Q: What does r2SCAN give for SrAuAs [P63/mmc]?
A: The ΔH_f is -1.1 eV atom⁻¹.

Task: estimate the r2SCAN+rVV10 result for In2SnTe [P4/nmm, #129].
Answer: ΔH_f 0.0 eV atom⁻¹

Q: What does r2SCAN give for KZn4P3 [R-3m, #166]?
A: The ΔH_f is -0.4 eV atom⁻¹.

Task: estimate the r2SCAN+rVV10 result for BeSnP2 [I-42d].
Answer: ΔH_f -0.3 eV atom⁻¹

Q: What does r2SCAN+rVV10 give for Sc2InN [P63/mmc, #194] (no spin)?
A: The ΔH_f is -1.4 eV atom⁻¹.

Task: estimate the r2SCAN result for Y2ScN3 [Immm].
Answer: ΔH_f -2.0 eV atom⁻¹

Q: What does r2SCAN+rVV10 give for Ti10Ge3As3 [P-62m, #189]?
A: The ΔH_f is -0.9 eV atom⁻¹.

Task: estimate the r2SCAN result for barium disilicate [Cmce, #64].
Answer: ΔH_f -3.0 eV atom⁻¹
When BaSi2O5 (Pnma) is measured, the formation enthalpy is -2553 kJ/mol (298 K, calorimetry).

Q: What does r2SCAN give for CsCl-type OsAl?
A: The ΔH_f is -0.5 eV atom⁻¹.
As measured, it has a formation enthalpy of -77 kJ/mol (powder, direct synthesis calorimetry).

Q: What does r2SCAN0 give for magnesia [Fm-3m, #225]?
A: The ΔH_f is -3.0 eV atom⁻¹.
When it is measured, the formation enthalpy is -143.84 kcal/mol (periclase).

Q: What does r2SCAN give for PbNd2Si2S8 [Cc, #9]?
A: The ΔH_f is -1.4 eV atom⁻¹.

Task: estimate the r2SCANh result for Si2Se [Cmcm, #63].
Answer: ΔH_f -0.2 eV atom⁻¹

Q: What does r2SCAN give for Sr3Pd4In4 [Immm, #71]?
A: The ΔH_f is -0.7 eV atom⁻¹.

Q: What does r2SCAN give for Ti3SiO [Cmcm]?
A: The ΔH_f is -1.6 eV atom⁻¹.

Task: estimate the r2SCAN result for Zr4Zn2O [Fd-3m, #227].
Answer: ΔH_f -1.1 eV atom⁻¹

Q: What does r2SCANh give for CaMg15W8O40 [Cm, #8]?
A: The ΔH_f is -2.7 eV atom⁻¹.

Task: estimate the r2SCANh result for Zn16TiGe8Si7N32 [P1, #1].
Answer: ΔH_f -0.7 eV atom⁻¹

Q: What does r2SCAN+rVV10 give for Pt3Sb4Se2 [P31m, #157]?
A: The ΔH_f is -0.4 eV atom⁻¹.

Q: What does r2SCAN give for PdTa11N12 [R32, #155] (no spin)?
A: The ΔH_f is -1.2 eV atom⁻¹.

Task: estimate the r2SCAN result for ordered UGe1.5Si1.5 [Pmmm, #47].
Answer: ΔH_f -0.3 eV atom⁻¹

Task: estimate the r2SCAN result for MoNiB2 [Pnma, #62].
Answer: ΔH_f -0.4 eV atom⁻¹

Q: What does r2SCAN give for Th2Zr3Ge4 [P21/c, #14]?
A: The ΔH_f is -0.9 eV atom⁻¹.

Q: What does HSE06 give for colquiriite-type LiCaGaF6?
A: The ΔH_f is -3.3 eV atom⁻¹.

Q: What does r2SCAN+rVV10 give for Ba3CdO [I4/mcm, #140]?
A: The ΔH_f is -1.3 eV atom⁻¹.

Q: What does r2SCAN+rVV10 give for chromium silicon telluride [R-3, #148]?
A: The ΔH_f is -0.3 eV atom⁻¹.

Q: What does HSE06 give for RbGaO2 [Pbca]?
A: The ΔH_f is -1.9 eV atom⁻¹.

Q: What does r2SCAN give for VFeCo4Ga2 [P4/mmm, #123]?
A: The ΔH_f is -0.3 eV atom⁻¹.

Task: estimate the r2SCAN+U result for delafossite AgFeO2 [R-3m].
Answer: ΔH_f -1.2 eV atom⁻¹

Task: estimate the r2SCAN result for Ti3SnC2 MAX phase [P63/mmc].
Answer: ΔH_f -0.9 eV atom⁻¹

Task: estimate the r2SCAN result for ordered Hf0.5Zr0.5AuGa [P-6m2, #187].
Answer: ΔH_f -0.6 eV atom⁻¹

Q: What does r2SCAN give for NdMgNi4H4 [Pmn21]?
A: The ΔH_f is -0.3 eV atom⁻¹.

Task: estimate the r2SCAN result for Sc2Ti2N3 [C2/m].
Answer: ΔH_f -1.8 eV atom⁻¹